{"compound": "tetragonal LaYAl₂O₆", "space_group": "I4̄2m, No. 121", "method": "DFT-PBE", "average electron effective mass [m_0]": 0.65}
{"compound": "tetragonal GeSi₃O₈", "space_group": "P4̄m2, No. 115", "system": "at a pressure of 9 GPa", "method": "HSE06@PBE", "theoretical minimum direct band gap [eV]": 6.968}
{"compound": "orthorhombic Ga₂AlAs₃", "space_group": "Imm2, No. 44", "system": "biaxial ε∥ = -2%, (001) plane", "method": "PBE0@PBE", "theoretical minimum direct band gap [eV]": 2.442}
{"compound": "wurtzite CdTe", "space_group": "P63mc", "experiment": "CdTe (F-43m): volume 34.01 Å³/atom (diffraction)", "method": "PET-MAD-S 1.6+D3(BJ) (machine-learned potential)", "average volume per atom [Å³ per atom]": 34.6}
{"compound": "Sc2AlN3", "space_group": "Immm", "method": "DFT-PBEsol", "remark": "doubtful", "average electron effective mass [m_0]": 0.29}
{"compound": "Ba2FeVO6", "space_group": "Pmm2", "system": "-1.5% biaxial strain in the (100) plane", "method": "PET-OMat-S (machine-learned potential)", "strain energy [meV/atom]": 3.156, "average in-plane stress (tensile positive) [GPa]": -2.622}
{"compound": "cubic perovskite LaAlO₃", "system": "+3% uniaxial strain parallel to [111]", "method": "PET-OMAD-S (machine-learned potential)", "frequency of the lowest Γ-point optical mode (negative values denote imaginary frequencies) [cm^-1]": -48.07}
{"compound": "PbHgBr₄", "system": "atomically thin sheet", "method": "DFT-PBEsol", "E_form [eV/atom]": -0.78}
{"compound": "triclinic Pt₂SSe₃", "space_group": "P1̄, No. 2", "method": "optB88-vdW", "remark": "doubtful: it relaxed to a cell whose proportions differ from the given one's by over 8%", "average volume per atom [Å³ per atom]": 21.6}
{"compound": "wurtzite LiCl", "system": "-0.8% uniaxial strain parallel to [0001]", "experiment": "unstrained LiCl (rock-salt, Fm-3m): band gap 9.5 eV (approximate)", "method": "DFT-PBE", "theoretical minimum direct band gap [eV]": 5.936}
{"compound": "trigonal In₄Se₃S", "space_group": "P3m1, No. 156", "method": "PBE+D3(BJ)", "average volume per atom [Å³ per atom]": 28.3}
{"compound": "W2RuPt", "space_group": "Pmm2", "method": "rSCAN", "remark": "doubtful: it includes the strain energy of another functional's geometry", "E_form [eV/atom]": -0.08}
{"compound": "orthorhombic Dy₂Mn₄Ni₁₃Si₉", "space_group": "Fmmm, No. 69", "method": "DFT-PBE", "average volume per atom [Å³ per atom]": 12.6}
{"compound": "orthorhombic PtNi₅", "space_group": "Cmmm, No. 65", "system": "-1% uniaxial strain parallel to [001]", "method": "DFT-PBE", "average volume per atom [Å³ per atom]": 11.7}
{"compound": "stannite Cu₂MnSnS₄", "system": "biaxial ε∥ = +1.5%, (001) plane", "experiment": "unstrained Cu2MnSnS4 (I-42m): saturation moment per atom 0.5875 μB (in a saturating field, 1.4 K, vibrating-sample magnetometry)", "method": "DFT-PBEsol", "net magnetic moment μ [μB/atom]": 0.60}
{"compound": "orthorhombic SmFe₂Ni₃P₃", "space_group": "Cmcm, No. 63", "method": "DFT-PBE", "a-axis length [Å]": 3.666, "lattice parameter b [Å]": 11.53, "lattice parameter c [Å]": 11.32}
{"compound": "rhombohedral K₂Mn₃ZrF₁₂", "space_group": "R3̄m, No. 166", "method": "PBE+U", "net magnetic moment μ [μB/atom]": 0.28}
{"compound": "Cs2LiAlH6", "space_group": "Fm-3m", "method": "SevenNet-l3i5 (machine-learned potential)", "E_form [eV/atom]": -0.18}
{"compound": "Al2PBi", "space_group": "P3m1", "system": "+0.8% biaxial strain in the (11-20) plane", "method": "SevenNet-0 (machine-learned potential)", "strain energy [meV/atom]": 0.831, "average in-plane stress (tensile positive) [GPa]": 0.643}
{"compound": "trigonal MoSTe", "space_group": "P3̄m1, No. 164", "system": "biaxial ε∥ = +1.5%, (0001) plane", "method": "PBE+D3(BJ)", "average volume per atom [Å³ per atom]": 21.1}
{"compound": "Sn2GeSi", "space_group": "P-4m2", "system": "at 1.5 GPa", "method": "DFT-PBEsol", "frequency of the lowest Γ-point optical mode (negative values denote imaginary frequencies) [cm^-1]": 50.96}
{"compound": "tetragonal RbKCl₂", "space_group": "P4/mmm, No. 123", "system": "+1% uniaxial strain parallel to [100]", "method": "GW (G₀W₀@PBE)", "theoretical minimum direct band gap [eV]": 7.650}
{"compound": "rutile SnO₂", "space_group": "P4₂/mnm, No. 136", "system": "biaxial ε∥ = +2.4%, (001) plane", "method": "DFT-PBEsol", "lattice strain Δd/d0 of the (001) planes [%]": -1.529}
{"compound": "hexagonal MoB₂", "space_group": "P6₃/mmc, No. 194", "experiment": "MoB2 (P6/mmm): volume 8.36 Å³/atom (diffraction)", "method": "DFT-r2SCAN", "average volume per atom [Å³ per atom]": 9.5}
{"compound": "monoclinic Pb₃Se₂Te", "space_group": "C2/m, No. 12", "system": "biaxial ε∥ = +1%, (001) plane", "method": "GFN1-xTB (tight binding)", "average volume per atom [Å³ per atom]": 27.5}
{"compound": "Hf3TiN4", "space_group": "Pm-3m", "method": "DFT-PBE", "average volume per atom [Å³ per atom]": 11.3}
{"compound": "tetragonal Cu₂ZnHfSe₄", "space_group": "I4̄, No. 82", "system": "+2% uniaxial strain parallel to [001]", "method": "MACE-MPA-0 (machine-learned potential)", "strain energy [meV/atom]": 0.929, "uniaxial stress (+ tensile, − compressive) [GPa]": 0.633}
{"compound": "orthorhombic Ga₂AlNSb₂", "space_group": "Imm2, No. 44", "method": "PET-OMat-S (machine-learned potential)", "average volume per atom [Å³ per atom]": 22.3}
{"compound": "YCI", "system": "atomically thin sheet, biaxial strain ε∥ = +2.4%", "method": "rSCAN", "vacuum work function [eV]": 4.55}
{"compound": "WMoTe₄", "system": "atomically thin sheet, biaxial strain ε∥ = +2.4%", "method": "DFT-PBEsol", "ionization potential (IP) [eV]": 4.94}
{"compound": "Ta₂W₂MoS₁₀", "system": "atomically thin sheet", "method": "DFT-PBEsol", "E_form [eV/atom]": -1.00}
{"compound": "TiZrS4", "space_group": "P-3m1", "system": "+2.4% biaxial strain in the (0001) plane, other dimensions held", "method": "CHGNet 0.3.0+D3(BJ) (machine-learned potential)", "strain energy [meV/atom]": 9.426, "average in-plane stress (tensile positive) [GPa]": 3.585}